Computed values

GGA-PBEsol gives ScInS2 [R-3m] an elastic constant C33 of 111.7 GPa, an elastic constant C44 of 28.71 GPa, a Poisson's ratio (Hill average) of 0.257, a longitudinal speed of sound in a polycrystal of 4.742 km/s, a transverse speed of sound in a polycrystal of 2.712 km/s and an elastic Debye temperature of 322.3 K. GGA-PBEsol predicts that Au2InY3 [P4/mmm] ((100) biaxial strain, ε = +1%) has a density of states within about 0.2 eV of the Fermi level of 0.667 states/eV per atom, an energy relative to the unstrained cell of 1.282 meV/atom and a mean in-plane stress, positive in tension of 0.965 GPa. PET-OMat-S+D3(BJ) (machine-learned potential) predicts that Al3CuP2Se2 [P-4m2] ((001) biaxial strain, ε = +2%) has a volume of 21.1 Å³ per atom. r²SCAN predicts that AlCo4Ni2Pt2Si3 [Fmm2] has a volume of 13.1 Å³ per atom. r²SCAN gives BaCuInSi2 [I-4m2] a density of states within about 0.2 eV of the Fermi level of 0.187 states/eV per atom. SevenNet-l3i5 (machine-learned potential) predicts that ZrAl2Si [I4/mmm] has a shear modulus (Hill average) of 26.92 GPa, a Young's modulus (Hill average) of 74.48 GPa, an elastic constant C11 of 161.4 GPa, an elastic constant C12 of 157.6 GPa, an elastic constant C13 of 42.21 GPa and an elastic constant C33 of 172.3 GPa. GGA-PBEsol gives CuGePTe [R3m] an elastic constant C13 of 47.78 GPa, an elastic constant C33 of 120.4 GPa, an elastic constant C44 of 28.41 GPa and a Poisson's ratio (Hill average) of 0.399. GGA-PBEsol predicts that YTaO4 (yttrium tantalate) [Cmc21] has a transverse speed of sound in a polycrystal of 3.180 km/s and an elastic Debye temperature of 445.2 K. GGA-PBEsol predicts that MgZn4S5 [R3m] has a bulk modulus of 74 GPa. G0W0+BSE gives Ba2Nb2O7 [C2/m] (uniaxially strained by +3% along [010]) a binding energy of the lowest direct exciton of 1.634 eV, an energy of the lowest bright exciton of 4.337 eV and a refractive index at 589 nm with excitons of 1.897. r²SCAN predicts that Na2Li2CaP2 [R-3m] has a lattice constant a of 4.390 Å, a lattice constant c of 24.53 Å, a density of 1.970 g/cm³, a mean distance to the nearest neighbour of 2.729 Å, a shortest distance from P to its first shell of neighbours of 2.535 Å and a longest distance from P to its first shell of neighbours of 2.535 Å. TM predicts that MgCu2SiS4 [Pmn21] (remark: doubtful: the cell may not be fully relaxed) has a volume of 18.4 Å³ per atom. As measured, it has a volume of 18.83 Å³/atom (293 K, diffraction).